First-principles data

BaInGa3 (I4mm) by r2SCAN => ΔE_f -0.48 eV/atom
YPt5Si (P4/mmm) by r2SCAN => plasma frequency 4.41 eV, root-mean-square Fermi velocity 7.63 ×10⁵ m/s, product of resistivity and mean free path 20.3 ×10⁻¹⁶ Ω m², minimum plasma energy ħω_p 3.43 eV, Drude plasma energy (maximum over directions) 4.82 eV, ρλ product along the best axis 16.7 ×10⁻¹⁶ Ω m²
Ca5Mg6 (C2/m) by r2SCAN => interband contribution to ε_2 at 3 eV 3.7, interband contribution to ε_2 at 5 eV 2.5
Ba2Au3Al4Ge (P-4m2) by r2SCAN => atomic volume 22.6 Å3/atom
K2CeNpTe4 (P2/m) by r²SCAN+rVV10 => electron effective mass m_e* along the b direction 12 m₀, electron effective mass along a 28 m₀
CuTeSe2 (Cm) by r²SCAN+rVV10 => shortest Cu–Se bond length 2.35 angstrom, shortest Te–Se bond length 2.50 angstrom
Ag2MgGaF7 weberite by r2SCAN => incompressibility 83 GPa
TiMnNiAl (F-43m) by r2SCAN => atomic volume 12.4 Å3/atom
Sr2VO(AsO4)2 (Cc) by r²SCAN+U => average electron effective mass 3.50 m₀
Ba2YUO6 (I4/m) by HSE06 => calculated band gap E_g 3.92 eV
Ba2Zn3GaGe4 (P-4m2) by r2SCAN => occupation n_4p per Ga atom 2.2, E_F-referenced center of mass of the occupied Ga 4p partial DOS -4.46 eV, occupation n_4s per Ge atom 1.6, E_F-referenced center of mass of the occupied Ge 4s partial DOS -8.38 eV, occupation n_4p per Ge atom 3.6, E_F-referenced center of mass of the occupied Ge 4p partial DOS -2.74 eV
C4H4Br2CuN8O6 (P21/c) by r²SCAN+rVV10 => net spin moment 0.04 μ_B/atom
Pd4Au3Zn (I4/mmm) by r2SCAN => Re ε_r at 633 nm wavelength -8.6, dielectric loss factor ε″ at 633 nm wavelength 18
CsLu(BH4)4 (I41/a) by r2SCAN => calculated band gap E_g 6.73 eV
Mg2Ni2In3 (C2/m) by r2SCAN => L* 80, a* 3, CIELAB b* -1, C* 3
AgAlS2 (silver aluminum disulfide) (R3m) by r2SCAN => calculated minimum direct band gap 2.24 eV; vs expt.: AgAlS2 (I-42d): band gap 3.13 eV (single crystal, room-temperature gap)